First-principles data

Formula	Symmetry	System	Theory	Result	experimental value
CdSb	Pbca	on the r2SCAN+rVV10 structure	QSGW	theoretical direct band gap 0.82 eV	-
marcasite-type osmium diantimonide	-	-	HSE06+D3	cell length a 5.880 angstrom; lattice constant b 6.617 angstrom; c 3.149 angstrom	a = 5.938, b = 6.696, c = 3.204 Å (298 K, diffraction, on the paper's own axes)